First-principles data

According to PBEsol, the (001) surface of orthorhombic Ce1 I1 S1 (space group Pbca) (11.1 Å thick film) has a work function φ of 4.54 eV.
At the r2SCAN level, Mg6ZrSc7 (space group Amm2) shows a ρ_calc of 2.767 g/cm^3, a mean NN distance of 3.170 Å, a lattice constant a of 4.580 Å, a b lattice parameter of 4.580 Å, a cell parameter along the c axis of 31.57 Å and an average nearest-neighbor distance around Zr (CN = 12) of 3.204 Å.
At the LDA level, Ba2NiF6 (space group P-3m1) shows a calculated energy gap of 1.22 eV.
At the r2SCAN level, the point defect Mn(Mg) (next to 4 In and 8 Mg) in tetragonal ordered Mg₃In₀.₅Al₀.₅ (space group P4/mmm) (1 in every 24 substituted) (remark: doubtful) shows a total magnetization of the cell of 3.416 Bohr magnetons.
According to optB88-vdW, 1T'-TaTe₂ has a density of states N(E) averaged over approximately E_F ± 0.4 eV of 0.397 states/eV per atom.
At the PET-OMat-S (machine-learned potential) level, tetragonal Cu1 In5 (space group I4/mcm) (remark: without LO-TO splitting) shows a highest optical phonon frequency at Γ of 125 cm⁻¹.
According to PBEsol, the (100) surface of orthorhombic Mo1 O4 Zr1 (space group Cmmm) (6.7 Å thick film) has a surface formation energy of 0.92 J m⁻².
At the LDA level, monoclinic Hg2 Se1 Te5 Zn4 (space group Cm) shows a calculated largest energy gap near the Fermi level of 0.321 eV and a calculated E_LUMO − E_HOMO of 0.321 eV.
According to EAM (force field), orthorhombic Ag5 Ni3 Pt1 (space group Imm2) has a mean atomic volume of 15.0 Å^3/atom.
At the MACE-MPA-0 (machine-learned potential) level, the neutral point defect Vac(Ca) in orthorhombic Ca2 Pt4 Sc1 Si3 (space group C222) (30-atom simulation cell, with respect to the elemental phases) shows an E_f of 2.91 eV.
According to HSE06, the (010) surface of MoPt2Si2Ge (space group Pmc21) (9.3 Å film) (remark: doubtful: it includes the strain energy of another functional's geometry) has a surface formation energy of 2.71 J m⁻².
According to r2SCAN, the (010) surface of orthorhombic Mg1 Te2 (space group Pnnm) (14.1 Å thick film) has a surface formation energy of 0.33 J m⁻².
Measurements on BaZrO3 (Pm-3m) find a band gap of 5.0 eV (perovskite, powder, optical spectroscopy). According to HSE06, cubic perovskite BaZrO₃ has a calculated energy gap of 4.72 eV.
According to r2SCAN, monoclinic S2 Se2 Y3 (space group C2/m) has a shortest interatomic distance d_min of 2.771 Å.
According to r2SCAN, the (0001) surface of trigonal Co1 Fe4 (space group P3̄m1) (19.2 Å thick film) has a work function φ of 5.24 eV.
At the r2SCAN level, the (110) surface of La2PdGa (space group P4/mmm) (7.7 Å film) shows a calculated energy gap of 0.00 eV.